DFT results

Q: What does PBE give for TaNbP2 (Imm2) (+1% biaxial strain in the (001) plane)?
A: The elastic strain energy is 3.765 meV/atom and the average of the two in-plane principal stresses (tension taken as positive) is 3.707 GPa.

Task: estimate the PBE result for AuNb (P4/mmm).
Answer: lowest Γ-point phonon frequency excluding acoustic modes (imaginary reported as negative) 130.2 cm^-1

Task: estimate the WC result for TiHfCN (R-3m).
Answer: near-Fermi-level density of states (DOS, window half-width ≈ 0.2 eV) 0.315 states/eV per atom

Q: What does PBE give for cubic perovskite RbZnF3 (Pm-3m) (+1% biaxial strain in the (111) plane)?
A: The lowest Γ-point phonon frequency excluding acoustic modes (imaginary reported as negative) is 106.1 cm^-1, the ε_∞ (isotropic average) is 2.499, the directionally averaged long-wavelength refractive index is 1.581 and the optical birefringence (extraordinary minus ordinary) is -0.003.
When unstrained RbZnF3 (Pm-3m) is measured, the refractive index is 1.508 (powder, at 589 nm, grain immersion).

Task: estimate the PBEsol result for a 2D form of SnZrSe4.
Answer: lattice parameter along the a axis 3.700 Å, lattice constant b 6.686 Å, ⟨d_NN⟩ 2.683 Å, geometric thickness (center to center of the outermost atoms) 3.200 Å, minimum distance from Se to its nearest neighbors 2.672 Å and longest Se bond length in the first coordination shell 2.776 Å

Task: estimate the LDA result for Bi3Se4 (R-3m) (+1.6% uniaxial strain parallel to [1-100]) (remark: doubtful).
Answer: elastic strain energy -0.172 meV/atom

Q: What does LDA give for TiNb2HfO8 (Pm) (uniaxial strain ∥ [100]: +2.4%, transverse dimensions constant)?
A: The near-Fermi-level density of states (DOS, window half-width ≈ 0.4 eV) is 0.440 states/eV per atom.

Task: estimate the PBE result for V2GeSn (P3m1).
Answer: near-Fermi-level density of states (DOS, window half-width ≈ 0.2 eV) 1.123 states/eV per atom and average Fermi velocity 3.023 10⁵ m/s

Task: estimate the WC result for SnSiGe2 (Cm) (biaxial ε_∥ = +1%, (001) plane).
Answer: volume per atom 25.4 Å³/atom

Q: What does PET-OMAD-S (machine-learned potential) give for Sn2Au7Rb4 (R-3m) (biaxial ε_∥ = +0.75%, (11-20) plane)?
A: The volume per atom is 29.8 Å³/atom.
As measured, unstrained Sn2Au7Rb4 (R-3m) has a volume of 29.88 Å³/atom (diffraction).

Task: estimate the PBEsol result for Al2InYN4 (Pmmm) (at 2.5 GPa).
Answer: lattice parameter along the a axis 3.169 Å, lattice constant b 4.508 Å, lattice parameter c 6.245 Å, volumetric mass density 5.838 g/cc, ⟨d_NN⟩ 2.213 Å and minimum distance from Al to its nearest neighbors 2.208 Å

Q: What does PBE+D3(BJ) give for SnZrS4 (P-3m1) (using the ZrSnSe4 cell parameters)?
A: The second-order elastic constant C33 is 8.62 GPa and the second-order elastic constant C44 is 5.84 GPa.

Task: estimate the PBEsol0 result for PbSrZr2O6 (Fm-3m).
Answer: calculated energy band gap 5.06 eV

Q: What does PBE give for CrTiZrN3 (Imm2) (+2% biaxial strain in the (001) plane)?
A: The near-Fermi-level density of states (DOS, window half-width ≈ 0.2 eV) is 0.360 states/eV per atom, the spin polarization near the Fermi level is -21.01 %, the maximum site-projected spin moment is 2.196 μB, the elastic strain energy is 11.35 meV/atom and the average of the two in-plane principal stresses (tension taken as positive) is 8.722 GPa.

Task: estimate the PBEsol result for Ru3NbTaTi (Pmm2) (biaxial ε_∥ = -0.75%, (001) plane).
Answer: lattice parameter along the a axis 3.026 Å, lattice constant b 6.049 Å, lattice parameter c 9.810 Å, volumetric mass density 11.56 g/cc, ⟨d_NN⟩ 2.649 Å and minimum distance from Ta to its nearest neighbors 2.634 Å

Q: What does PBEsol give for AlCo3C (Pm-3m) (using the Co3SnC cell parameters)?
A: The net magnetic moment μ is 0.00 μB/atom.

Q: What does PBEsol give for MoZrN2 (P3m1)?
A: The ΔE_f is -1.03 eV atom⁻¹.

Q: What does PBEsol give for Ta8Nb2Ge5 (C2/m)?
A: The volume per atom is 17.7 Å³/atom.

Q: What does PET-OMat-S (machine-learned potential) give for TaBGe2 (R3m) (remark: without LO-TO splitting)?
A: The ω_max(Γ) is 702 cm^-1.

Q: What does HSE06@PBE give for β-silicon nitride (+6.75% [0001]/[11-20] shear strain)?
A: The calculated energy band gap is 5.72 eV.
Experiment gives unstrained Si3N4 (amorphous) a band gap of 5.0 eV (298 K).

Q: What does PBE+D3(BJ) give for Ge9Si (I-4m2)?
A: The Hill-averaged shear modulus G_H is 49.75 GPa, the Hill-averaged Young's modulus is 118.1 GPa, the second-order elastic constant C11 is 135.9 GPa, the second-order elastic constant C12 is 13.10 GPa, the second-order elastic constant C13 is 38.89 GPa and the second-order elastic constant C33 is 111.7 GPa.

Q: What does HSE06@PBE give for Na2SeO (P31m) (using the Na2SO cell parameters)?
A: The calculated E_g (direct) is 2.276 eV.

Q: What does PET-OMAD-S+D3(BJ) (machine-learned potential) give for anatase-type stannic oxide (remark: without LO-TO splitting)?
A: The ω_max(Γ) is 733 cm^-1.
Experimentally, SnO2 (rutile, P42/mnm) has a highest zone-centre phonon of 776 cm⁻¹ (single crystal, B2g, Raman).

Q: What does GFN1-xTB (tight binding) give for B4N3P (R-3m)?
A: The volume per atom is 10.9 Å³/atom.

Q: What does PET-OMat-S (machine-learned potential) give for Ag3Zn (R-3m)?
A: The lowest Γ-point phonon frequency excluding acoustic modes (imaginary reported as negative) is 44.85 cm^-1.

Task: estimate the optB88-vdW result for rhombohedral tungsten disulphide.
Answer: Hill-averaged shear modulus G_H 40.92 GPa, Hill-averaged Young's modulus 100.6 GPa, second-order elastic constant C11 244.9 GPa, second-order elastic constant C12 58.82 GPa and second-order elastic constant C13 14.88 GPa
Experimentally, WS2 (P63/mmc) has a Young's modulus of 302.4 GPa (monolayer).

Task: estimate the MACE-MPA-0 (machine-learned potential) result for Sn2Ge7Pb3 (P3m1).
Answer: ΔE_f 0.17 eV atom⁻¹

Task: estimate the PBEsol result for Al6Cu4CoIr (P2/m).
Answer: near-Fermi-level density of states (DOS, window half-width ≈ 0.4 eV) 0.349 states/eV per atom

Task: estimate the rigid-ion Morse (force field) result for SnGeO4 (Cmmm) (at 7.5 GPa).
Answer: lowest Γ-point phonon frequency excluding acoustic modes (imaginary reported as negative) 181.9 cm^-1

Q: What does PBE+D3(BJ) give for ReTiS3Se (P3m1) (at 6 GPa)?
A: The volume per atom is 16.8 Å³/atom.

Task: estimate the PBE result for inverse perovskite InSc3N (+1% biaxial strain parallel to (001), zero out-of-plane strain).
Answer: near-Fermi-level density of states (DOS, window half-width ≈ 0.2 eV) 0.509 states/eV per atom, elastic strain energy 2.846 meV/atom and average of the two in-plane principal stresses (tension taken as positive) 2.482 GPa

Task: estimate the PBEsol+D3(BJ) result for a 2D form of diindium tritelluride (In2Te3) (in-plane strain: +2%, biaxial).
Answer: calculated energy band gap 0.00 eV